[HSE06] Ra2MgH2O2 (I4/mmm, No. 139): calculated band gap Eg = 4.01 eV
[G0W0 with spin-orbit coupling] CdZn2BeTe4 (Pmc21): calculated band gap Eg = 2.58 eV
[HSE06] IrGe (Pnma): calculated band gap Eg = 0.00 eV [measured: band gap = 0 eV (B13, MnP type, a metal, no gap)]
[r2SCAN+rVV10] CsInF3 (Fm-3m, No. 225): calculated band gap Eg = 3.17 eV
[HSE06] Lu16Zr15O51(PO4)N (Pm, No. 6): calculated band gap Eg = 4.82 eV
[HSE06] Li2Mo3S4 (P1, No. 1): calculated band gap Eg = 2.16 eV
[HSE06] wurtz-stannite Li2CdSiS4: calculated band gap Eg = 3.88 eV [measured: band gap = 3.76 eV]
[r²SCAN] NaBa2AlO4 (Cmc21, No. 36): calculated band gap Eg = 3.49 eV
[HSE06] Ca2AgAsSe (P63/mmc, No. 194): calculated band gap Eg = 0.97 eV
[an optimally tuned hybrid with spin-orbit coupling] GeSCl2 (Pna21, No. 33): calculated band gap Eg = 6.41 eV
[HSE06] KLiCuPO4 (P1, No. 1): calculated band gap Eg = 4.07 eV
[optB86b-vdW] Na6Nb5SbF36 (P1, No. 1): calculated band gap Eg = 5.41 eV
[r²SCAN] Be2Sn3Se3S3Cl4 (P-1, No. 2): calculated band gap Eg = 1.21 eV
[HSE06] LiMg2AlTe4 (I-42m): calculated band gap Eg = 3.35 eV
[HSE06] KNbTe2 (R3m, No. 160): calculated band gap Eg = 1.03 eV
[HSE06] RbTaMoSe2S2 (Pmm2, No. 25): calculated band gap Eg = 1.75 eV
[r²SCAN] VCoAs (Pnma, No. 62): calculated band gap Eg = 0.23 eV
[HSE06] Be2GeTe4 (I-42m, No. 121): calculated band gap Eg = 0.55 eV
[HSE06] FrRbS (P-62m): calculated band gap Eg = 2.51 eV
[r²SCAN] Ti13Nb3N16 (Pm-3m, No. 221): calculated band gap Eg = 0.00 eV
[GW (G₀W₀@r2SCAN)] Ca4TiN4 (P-1, No. 2), start: r²SCAN: calculated band gap Eg = 2.62 eV
[HSE06] Ga8BiAs7 (F-43m, No. 216): calculated band gap Eg = 0.53 eV
[HSE06] NaMg2GaTe4 (I-4, No. 82): calculated band gap Eg = 2.24 eV
[DD-r2SCANH with spin-orbit coupling] TiGe2O6 (P42/mnm, No. 136): calculated band gap Eg = 3.94 eV